First-principles data

crystal  symmetry  system  method  remark  result  measured
MgInSnSb  P4mm  -  DFT (PBEsol)  doubtful  density of states within about 0.2 eV of the Fermi level 0.430 states/eV per atom; mean Fermi velocity 9.349 10⁵ m/s  -
NiTlTe  C2/m  -  OFR2  doubtful: it includes the strain energy of another functional's geometry  formation energy -0.13 eV per atom  -
CaZrO3  R-3c  -  MACE-MPA-0 (machine-learned potential)  -  formation energy -3.38 eV per atom  CaZrO3 (perovskite, Pnma): formation enthalpy -1766.9 kJ/mol (298.15 K)
RaCaScBiO6  F-43m  -  DFT (PBEsol)  -  volume 14.3 Å³ per atom  -
gamma-MgH2  Pbcn  +1.6% uniaxial strain along [010], other dimensions held  PBE0  -  theoretical smallest direct gap 5.704 eV  -
K4CuP2  R-3m  -  PET-OMat-S (machine-learned potential)  -  lowest optical phonon at the zone centre (negative if imaginary) 57.92 cm⁻¹  -
CrPt4CoP  P4/mmm  -  PET-OMat-S (machine-learned potential)  -  formation energy -0.26 eV per atom  -
Al2SbP  I-42d  at 2 GPa  HSE06 hybrid DFT  -  theoretical smallest direct gap 1.353 eV; median energy of the optical transitions 5.077 eV  -
Heusler MnCo2Ge  -  +2% biaxial strain in the (111) plane  PBEsol+DMFT  -  largest lasting moment of a d shell in the paramagnet 3.422 μB; largest instantaneous moment of a d shell 3.598 μB  -
NaBa2O6At  Fm-3m  -  mBJ  doubtful  hole mass (harmonic mean over directions) 2.273 m_e  -
ordered LaAuAl0.5In0.5Ga2  Pmm2  -  MACE-MPA-0 (machine-learned potential)  -  bulk modulus 75 GPa  -
AgCuHgSiSe4  I-4  -  HSE06 hybrid DFT  -  theoretical smallest direct gap 0.938 eV; median energy of the optical transitions 5.170 eV  -
C20H10N2  P-1  at 4.5 GPa  DFT-LDA  -  electron effective mass 1.96 electron masses  -
beta-cristobalite SiO2  I-42d  -  BEEF-vdW  -  theoretical smallest direct gap 5.748 eV  SiO2 (P42/mnm): optical gap 8.75 eV (single crystal, 290 K, optical absorption threshold)
In5BiSe9  Cm  -  DFT-LDA  -  theoretical smallest direct gap 1.043 eV  -
K4HClBr2  P2/m  -  r2SCAN meta-GGA  doubtful  hole mass (harmonic mean over directions) 5.270 m_e  -